Calculated properties

r²SCAN+rVV10 run on ordered SnMgTe₀.₇₅Se₁.₂₅ (No. 35) finished: electron effective mass = 0.31 electron masses
PBEsol run on hafnium magnesium titanium antimonide HfMgTi₂Sb₂ (No. 107) finished: volume = 20.5 Å³ per atom
HSE06 run on CsGeBiBr6 (P312) finished: formation energy = -1.06 eV per atom
r²SCANh run on LiH₄PCO₃ (No. 14), [010] axis strained uniaxially by -1.2% finished: calculated smallest direct gap = 7.670 eV
PBEsol run on ordered CaGa₃Si₀.₅Ge₀.₅ (No. 38) finished: density of states within about 0.2 eV of the Fermi level = 0.257 states/eV per atom
r2SCAN run on Nb3Zn2 (I4/mmm) finished: density of states within about 0.2 eV of the Fermi level = 0.758 states/eV per atom
rVV10 run on C₂H₇N₃S₂ (No. 2) (remark: without LO-TO splitting) finished: highest zone-center phonon = 3161 cm⁻¹
OFR2 run on ordered Hf₀.₆Ti₀.₄Se₁.₈Te₀.₂ (No. 156), [112̄0] axis strained uniaxially by -3% (remark: doubtful: the average over energy may be far from the value at the Fermi level itself, and can even change the other way) finished: density of states within about 0.4 eV of the Fermi level = 0.229 states/eV per atom
r2SCAN run on strontium calcium titanium oxide SrCaTiO₄ (No. 63) (remark: doubtful) finished: electron effective mass = 0.64 electron masses
r²SCAN+SOC run on strontium titanium ruthenium oxide Sr₂TiRuO₆ (No. 225) finished: magnetic moment = 0.20 μB per atom
r²SCAN+D3(BJ) run on C₂₆H₁₀N₄Se₄ (No. 2), keeping the C₂₆H₁₀N₄S₄ lattice finished: calculated smallest direct gap = 0.396 eV
r2SCAN run on Mn₄GaC₂As (No. 187), ferromagnetic order finished: density of states within about 0.2 eV of the Fermi level = 0.479 states/eV per atom, spin polarisation near the Fermi level = -18.96 %, largest spin moment on one atom = 2.604 μB
HSE06+D3(BJ) run on magnesium zinc oxide MgZn₅O₆ (No. 21), biaxially strained by +0.8% in the (010) plane finished: calculated band gap = 2.76 eV
PBEsol run on sodium gadolinium oxide NaGdO₂ (No. 166) finished: magnetic moment = 1.75 μB per atom
r2SCAN run on Al₂SSeTe (No. 1), P1 ordering, 52% unlike pairs finished: calculated band gap = 2.06 eV
HSE06 run on titanium tritelluride (No. 123), biaxially strained by +2% in the (110) plane finished: magnetic moment = 0.43 μB per atom
r2SCAN run on TiPt2Al (P4/mmm) finished: formation energy = -1.03 eV per atom
r2SCAN run on intermetallic LaAuAg (No. 107) finished: formation energy = -0.57 eV per atom
r2SCAN run on intermetallic NbCr₆Mo (No. 123) finished: volume = 12.6 Å³ per atom
LAK run on ordered Mg₀.₂₅Cd₀.₂₅Zn₀.₅S (No. 160) finished: hole mass (harmonic mean over directions) = 0.647 m_e
EV93 run on barium metaniobate (No. 51), biaxially strained by +0.8% in the (010) plane (remark: doubtful: the result may have an error that comes from the set-up or the analysis) finished: electron effective mass = 0.68 electron masses
rVV10 run on C₃H₂₀Cl₂N₂O₅Pt (No. 2), at 1.5 GPa finished: volume = 8.4 Å³ per atom; vs measured: C3H20Cl2N2O5Pt (P-1) at ambient pressure: volume = 9.32 Å³/atom (150 K, diffraction)
r²SCAN+rVV10 run on intermetallic La₂Co₂Ga (No. 166) finished: volume = 24.5 Å³ per atom
MACE-MPA-0 (machine-learned potential) run on intermetallic MnRh₂In₄ (No. 123) finished: shear modulus (Hill average) = 30.84 GPa, Young's modulus (Hill average) = 83.39 GPa, elastic constant C11 = 155.3 GPa, elastic constant C12 = 39.88 GPa, elastic constant C13 = 84.75 GPa, elastic constant C33 = 116.5 GPa